Calculated properties

Formula; Space group; System; Functional; Remark; Result; experiment
wurtzite ZnS; P63mc; +1.5% shear strain between [0001] and [1-100]; DFT-HSE06; -; calculated smallest direct gap 3.442 eV; unstrained ZnS (2H, P63mc): band gap 3.91 eV (2 K, gap at Gamma)
BaLiSb; #194; -; AM05; -; calculated smallest direct gap 0.790 eV; -
C40 CrSi2; P6222; +3% uniaxial strain along [11-20]; MACE-MPA-0 (machine-learned potential); -; volume 12.1 Å³/atom; unstrained CrSi2 (P6422): volume 12.02 Å³/atom (diffraction)
Al2GaLuSe6; #160; -; MACE-MPA-0+D3(BJ) (machine-learned potential); -; "elastic tensor component C44 10.97 GPa; Poisson's ratio from the Hill-averaged bulk and shear moduli 0.308; longitudinal sound velocity vl (polycrystalline) 3.532 km/s; transverse acoustic velocity vT in polycrystalline form 1.862 km/s; Debye temperature from elastic constants 214.8 K"; -
ordered Zr0.5Ti0.5PtSi; #115; under biaxial strain of -1.5% in the (001) plane; DFT-r2SCAN; without LO-TO splitting; maximum zone-center phonon frequency (no LO-TO splitting) 349 cm-1; -
Ga2Al2PAs3; Pmm2; -; PET-MAD-S 1.6 (machine-learned potential); -; E_f -0.55 eV per atom; -
rock-salt InSe; Fm-3m; -; DFT-r2SCAN; -; volume 25.2 Å³/atom; -
Sc2GeS; #166; -; DFT-HSE06; -; calculated E_gap 0.00 eV; -
NbHf3CN3; #221; -; DFT-HSE06; -; E_f -1.44 eV per atom; -
Ni3In2Se2; R-3m; -; GAM; -; volume 18.1 Å³/atom; -
L12 GaFe3; #221; -; MS-B86bl; -; magnetic moment per atom 1.78 μB/atom; -
BaSe3; P-421m; +3.6% uniaxial strain along [100]; PET-MAD-S 1.6 (machine-learned potential); -; "average lattice thermal conductivity at 300 K 0.776 W m⁻¹ K⁻¹; κL perpendicular to c at 300 K 0.776 W m⁻¹ K⁻¹; c-axis κ_lat at 300 K 0.775 W m⁻¹ K⁻¹; mean phonon thermal conductivity κph at 300 K, excluding phonon-isotope scattering 0.778 W m⁻¹ K⁻¹"; unstrained BaSe3 (P-421m): thermal conductivity 1.07 W/(m K) (polycrystal, 295 K, total thermal conductivity of a semiconductor)
Hf2PtSi2; Immm; -; r2SCAN+rVV10; -; E_f -1.01 eV per atom; -
Sc2HfInC; P4/mmm; +1.5% uniaxial strain along [110]; DFT-HSE06; -; "D(E) averaged from about 0.2 eV below to about 0.2 eV above EF 0.327 states/eV per atom; strain-induced change in total energy 2.795 meV per atom; uniaxial stress (tension positive) 3.189 GPa"; -
V4Rh4Ga2BiSb; I-4; -; DFT (LDA); doubtful: it includes the strain energy of another functional's geometry; E_f -0.24 eV per atom; -
ordered Mg0.5Hg0.5GeAs2; #82; -; PET-OMat-S (machine-learned potential); -; K0 50 GPa; -
BaMgAg; P-6m2; -; SG4; -; volume 31.5 Å³/atom; -
TiPb2F8; #12; -; DFT (LDA); doubtful; electron effective mass m* 3.48 mₑ; -
ordered InP0.25Sb0.75; #160; under biaxial strain of -1.5% in the (0001) plane; DFT-HSE06; -; "D(E) averaged from about 0.2 eV below to about 0.2 eV above EF 0.027 states/eV per atom; strain-induced change in total energy 4.754 meV per atom; average in-plane normal stress (+ tensile, − compressive) -1.585 GPa"; -
Tl3H2F; #139; -; DFT-HSE06; doubtful: it relaxed to a cell whose proportions differ from the given one's by over 8%; calculated E_gap 0.80 eV; -
BiLi2NaI6; #146; -; DFT-PBEsol; doubtful; electron effective mass m* 0.78 mₑ; -
Li2InGaO4; I-4; -; DFT (LDA); -; calculated E_gap 2.31 eV; -
ordered Ga0.5Al1.5PBi; #160; under biaxial strain of +1.5% in the (0001) plane; DFT-r2SCAN; -; perpendicular strain ε⊥ along the (0001) normal -0.695 %; -
AlGaNAs; #115; -; LAK; doubtful: it includes the strain energy of another functional's geometry; E_f -0.43 eV per atom; -